DFT results

ZnHgCd2S4 (#156), fixed Cd2HgZnSe4 cell by PBE0@PBE => calculated direct gap Eg,dir 1.921 eV
Cd2RbKF6 (#225) by DFT (PBE) (remark: doubtful) => calculated direct gap Eg,dir 3.057 eV
ordered RuGe0.75Si0.25 (#146), under biaxial strain of -2% in the (11-20) plane by optB88-vdW (remark: doubtful: the gap is so narrow that the bands may be crossed or inverted) => calculated direct gap Eg,dir 0.177 eV
ordered Sc0.5Al0.5N (#156) by PBE0 => calculated direct gap Eg,dir 5.424 eV
GaNaK2P2 (#72) by DFT (PBEsol) => calculated direct gap Eg,dir 1.226 eV
ordered W0.75Mo0.25Se2 (#44), under biaxial strain of +1% in the (001) plane, other dimensions fixed by PBE+D3(BJ) => calculated direct gap Eg,dir 1.209 eV
t-Se, +1.6% uniaxial strain parallel to [11-20] by WC => calculated direct gap Eg,dir 0.495 eV; vs experimental value: unstrained Se (P3221): smallest direct gap = 1.95 eV (at an unstated temperature)
Sn2Cs2Cl3Br3 (#47) by r2SCAN meta-GGA => calculated direct gap Eg,dir 0.792 eV; vs experimental value: CsSnCl1.5Br1.5 (alloy, Pm-3m): band gap = 2.26 eV (diffuse reflectance)
c-Si by vdW-DF2 => calculated direct gap Eg,dir 2.544 eV; vs experimental value: smallest direct gap = 3.4 eV (298 K, at Γ)
villiaumite (NaF), under biaxial strain of +1% in the (111) plane by GW (G0W0@PBE) => calculated direct gap Eg,dir 10.32 eV; vs experimental value: unstrained NaF (Fm-3m): band gap = 11.5 eV (approximate value)
SnS2, sheet by HSE06 hybrid DFT => calculated direct gap Eg,dir 2.638 eV
ordered In0.5Ga0.5N (#156) by PBEsol+D3(BJ) => calculated direct gap Eg,dir 0.361 eV; vs experimental value: In0.5Ga0.5N (alloy, wurtzite, P63mc): band gap = 1.75 eV (film, 295 K, optical absorption)
Zn3Mg3S4Se2 (#8), fixed Mg3Cd3S4Se2 cell by DFT (PBEsol) => calculated direct gap Eg,dir 1.364 eV
K3Cl2Br (I4/mmm), +1% uniaxial strain along [110] by HSE06@PBE => calculated direct gap Eg,dir 5.942 eV
SnGe2N4 (#160) by DFT (PBE) => calculated direct gap Eg,dir 1.027 eV
ordered In0.5Ga1.5O3 (#8), +0.8% uniaxial strain parallel to [001] by DFT (PBE) => calculated direct gap Eg,dir 1.664 eV; vs experimental value: In0.5Ga1.5O3 (alloy, monoclinic beta-Ga2O3 type (dominant), C2/m): band gap = 4.55 eV (film)
Sc4InN5 (Immm), +2.4% uniaxial strain along [001], other dimensions held by PBE0 => calculated direct gap Eg,dir 2.542 eV
AlGa4P2As3 (#160), under biaxial strain of +1% in the (0001) plane by DFT (PBEsol) => calculated direct gap Eg,dir 0.822 eV
rock-salt CaO (Fm-3m) by optB88-vdW => calculated direct gap Eg,dir 4.050 eV; vs experimental value: smallest direct gap = 6.88 eV (NaCl structure, 2 K, at X)
ZrSiO4 (#216) by HSE06 hybrid DFT => calculated direct gap Eg,dir 6.393 eV
Pb4Sb2S5Te2 (R-3m) by HSE06 hybrid DFT => calculated direct gap Eg,dir 0.643 eV
ZnCdMgO3 (#8) by PBEsol+U => calculated direct gap Eg,dir 1.116 eV
cubic ZrPbO3 by HSE06@PBE => calculated direct gap Eg,dir 3.495 eV
Ga2SbPSe6, free-standing 2D crystal by DFT (PBE) => calculated direct gap Eg,dir 1.152 eV